{"compound": "scheelite-type BaMoO4", "space_group": "I41/a", "experiment": "volume = 16.67 Å³/atom (298 K, diffraction)", "method": "r²SCAN", "volume [Å³ per atom]": 16.8}